DFT results

1. Au1 Ge3 La2 in Imm2: r²SCAN lightness (L*) 74, CIE a* 1, b* (CIELAB color) 1, C* 2
2. Al3 Ir1 Ni2 Sc3 in P$\bar{6}$2m: r²SCAN scandium 3d density of states at the Fermi energy per eV per scandium atom 0.98, nickel 3d density of states at the Fermi energy per eV per nickel atom 0.43, iridium 5d density of states at the Fermi energy per eV per iridium atom 0.38, aluminum 3p density of states at the Fermi energy per eV per aluminum atom 0.56
3. Ca2 La1 Pt1 Sr1 in P4/mmm: r²SCAN absorption cross section per particle volume (C$_{abs}$/V) for a small sphere immersed in water, 400 to 700 nm 40 μm²/μm³, absorption cross section per particle volume (C$_{abs}$/V) for a small sphere immersed in water, 700 to 1350 nm 7.1 μm²/μm³
4. B2 Sc1 W1 in P2/c: r²SCAN absorption cross section per particle volume (C$_{abs}$/V) for a small sphere immersed in water, 400 to 700 nm 12 μm²/μm³, absorption cross section per particle volume (C$_{abs}$/V) for a small sphere immersed in water, 700 to 1350 nm 5.4 μm²/μm³
5. Cl4 Na2 O2 Pu1 in C2/m: r²SCAN electron DOS effective mass 14 m₀, electron effective density of states (Nc) at 300 K 1.3e+21 per cm³, gap to the next-higher conduction band in the same spin channel 0.07 eV, spin splitting between the conduction band edges 0.30 eV, effective mass of holes 2.8 m₀, valence-band density-of-states effective mass 2.3 m₀
6. bismuth disulfide in P2$_1$: HSE06 computed direct gap E$_g$^dir 1.53 eV, computed E$_g$^SOC 0.96 eV, computed spin-orbit-corrected direct band-gap energy 1.03 eV; vs measured: BiS2 (C2/m): optical gap 1.1 eV (at an unstated temperature, by UV-Vis-NIR spectroscopy)
7. Cs3 Np1 Te6 Y2 in C2/m: r2SCAN+rVV10 zz component of the Y electric-field-gradient tensor in its principal axis system 0.36 ×10²¹ V/m², asymmetry parameter of the electric field gradient at Y 0.54
8. CmBr$_4$ in P$\bar{1}$: r2SCAN+rVV10 shifted to the HSE06 gap real part of the refractive index at 589 nm with the electric field 18° off the b axis 1.98, refractive index n for 589 nm light polarised at 25° to the c axis 1.99, refractive index at 589 nm in a direction 29° from the a axis 2.88
9. Cs4 Cu1 K1 Sb2 in R$\bar{3}$m: r2SCAN+rVV10 energy above the ground-state hull 58 meV/atom, cohesive energy of the solid 2.19 eV/atom, mass per unit volume 4.31 g/cm^3, energy of formation including the spin-orbit interaction -0.468 eV/atom
10. Li4 O6 Pd1 Zr1 in C2: r²SCAN hole effective mass at 4 degrees from the direction perpendicular to the ab plane 2.5 m₀, hole effective mass at 4° from the a axis 4.5 m₀, hole effective mass along [010] 7.3 m₀
11. Ca5 Pt6 Y1 in Cmmm: r²SCAN bandwidth of hyperbolic dispersion 0.00 eV, mean interband ε″ (800–2500 nm) 42
12. C$_{14}$H$_{10}$O$_4$ in P2/c: r2SCAN+rVV10 m$_e$* 1.40 m₀
13. Sb1 Sn3 Te4 in I4/mmm: r2SCAN+rVV10 nearest-neighbour Sb–Te distance 3.12 Å, nearest-neighbour Sn–Te distance 3.14 Å
14. F6 Hg3 Mn1 O2 in P$\bar{3}$m1: r2SCAN+U+rVV10 mean atomic volume 15.8 Å3/atom
15. Ir1 Pd1 Pt6 in P4/mmm: r²SCAN lightness (L*) 90, CIE a* 0.00, b* (CIELAB color) 3, C* 3
16. Cr2 Cs1 Gd1 O8 in P$\bar{3}$m1, 155Gd Mössbauer effect: r²SCAN δ(Gd) relative to the SmPd$_3$ source 0.53 mm/s, e²qQ for Gd -3.81 mm/s, zz component of the Gd electric-field-gradient tensor in its principal axis system -8.66 ×10²¹ V/m², asymmetry parameter of the electric field gradient at Gd 0.00
17. In1 Ni6 Zr1 in P4/mmm: r²SCAN ΔH$_f$ -0.24 eV/atom
18. Bi2 Sr6 Zn1 in P$\bar{6}$2m: r2SCAN+rVV10 total m$_s$ (with SOC) 0.35 μB per formula unit
19. Np3 P4 Zr1 in Cmmm: r²SCAN mean atomic volume 22.3 Å3/atom
20. K2Cr2O7 in P-1: r²SCAN m$_e$* 41.00 m₀
21. Y2Ru2Zn2C in C2/m: r²SCAN ρλ product along the least favorable axis 26.6 ×10⁻¹⁶ Ω m²
22. Al3 Mo1 in Immm: r²SCAN ΔH$_f$ -0.31 eV/atom
23. Dy1 Nd2 Rb3 Se6 in C2/m: r2SCAN+rVV10 b-axis electron effective mass 0.47 m₀, electron effective mass m$_e$* along the a direction 0.47 m₀, effective electron mass along c* 0.71 m₀
24. Sr2AmVO6 in Fm-3m: r²SCAN plasma energy 1.19 eV, √⟨v_F²⟩ 1.96 ×10⁵ m/s, bulk resistivity × electron mean free path 70.3 ×10⁻¹⁶ Ω m², transport spin polarisation 100 %